First-principles data

La2MgPt3P4 [P-4m2]; r2SCAN; principal component of the electric field gradient at the lanthanum site: 2.14 ×10²¹ V/m²; quadrupole asymmetry parameter for lanthanum: 0.09; La NQCC (absolute value): 10.7 MHz; position of the highest-frequency peak in the lanthanum NQR spectrum: 2.28 MHz; principal component of the electric field gradient at the magnesium site: -0.13 ×10²¹ V/m²; quadrupole asymmetry parameter for magnesium: 0.00
HfCuSiAs [P4/nmm]; r2SCAN; interband part of Im ε(ω) at a photon energy of 3 eV: 15; interband part of Im ε(ω) at a photon energy of 5 eV: 13
Pd2BiSb [P-6m2]; r2SCAN; R at λ = 450 nm: 58 %; R at λ = 550 nm: 67 %; R at λ = 633 nm: 73 %; R at λ = 650 nm: 74 %
Ca2CdO2Cl2 [C2/m]; r2SCAN; first-order pressure coefficient of the electronic gap: 59.9 meV/GPa; calculated dE_g/d ln V: -3.21 eV; calculated volume deformation potential of the minimum direct band gap: -3.49 eV; bulk modulus under hydrostatic loading: 53.5 GPa
NaSrPt6B2 [P6/mmm]; r2SCAN; interband part of Im ε(ω) at a photon energy of 0.5 eV: 25; interband part of Im ε(ω) at a photon energy of 0.75 eV: 22; interband part of Im ε(ω) at a photon energy of 1 eV: 27; interband part of Im ε(ω) at a photon energy of 1.25 eV: 37; interband part of Im ε(ω) at a photon energy of 1.5 eV: 37; interband part of Im ε(ω) at a photon energy of 2 eV: 20
Mg6Ni5Rh [Cmmm]; r2SCAN; principal component of the electric field gradient at the rhodium site: 0.60 ×10²¹ V/m²; quadrupole asymmetry parameter for rhodium: 0.07
β-CsCoO2; r2SCAN; antiferromagnetic-to-paramagnetic transition temperature: 379 K; mean-field transition temperature T_MF: 1120 K; Weiss temperature: -810 K; magnon bandwidth: 186 meV; maximum spin-wave velocity: 66 km/s; vs measured: Néel temperature = 423.7 K (by muon-spin relaxation)
LiTiF5 [Immm]; r2SCAN; E_g (r2SCAN, no SOC): 4.49 eV
BaCu4SbP2 [P4/mmm]; r2SCAN; Ba 5d contribution to N(E_F) in states per eV per Ba atom: 0.18; Cu 3d contribution to N(E_F) in states per eV per Cu atom: 0.18; Sb 5s contribution to N(E_F) in states per eV per Sb atom: 0.015; Sb 5p contribution to N(E_F) in states per eV per Sb atom: 0.76; P 3p contribution to N(E_F) in states per eV per P atom: 0.47
Sr3In2P4 [C2/c]; r2SCAN+rVV10; atomic volume: 26.9 Å³ per atom
CsLiYI5 [C2/c]; r2SCAN+rVV10; average Bader volume of Cs: 41.2 Å^3; average Bader volume of Li: 4.3 Å^3; average Bader volume of Y: 15.9 Å^3; average Bader volume of I: 56.2 Å^3
C10H11Cl2N3Pd [P-1]; r2SCAN+rVV10; electron effective mass for density of states calculations: 8.6 m_e; effective DOS N_c (T = 300 K): 6.3e+20 cm^-3; energy of the next conduction band above the lowest one: 0.00 eV; hole effective mass: 7.0 m_e; hole density-of-states effective mass: 7.0 m_e; VB effective density of states at 300 K: 4.7e+20 cm^-3